Computed values

DFT (PBEsol) gives the (1 0 0) facet of BaAl$_4$ (I4/mmm) (13.6 Å film) a density of states within about 0.2 eV of the Fermi level of 0.365 states/eV per atom.
DFT (PBEsol) gives epsilon-Fe$_3$Ge a density of states within about 0.2 eV of the Fermi level of 0.703 states/eV per atom, a spin polarisation near the Fermi level of -27.01 % and a largest spin moment on one atom of 2.079 μB. In experiments on it, the ordered moment is 2 μB (hexagonal kagome, Mn3Sn type, for Fe).
DFT (PBE) gives the (111) surface of La3Ga (Pm-3m) (14.3 Å film) a density of states within about 0.2 eV of the Fermi level of 1.272 states/eV per atom.
AM05 predicts that CuSn4 (Ccce) (remark: doubtful) has a density of states within about 0.2 eV of the Fermi level of 0.417 states/eV per atom.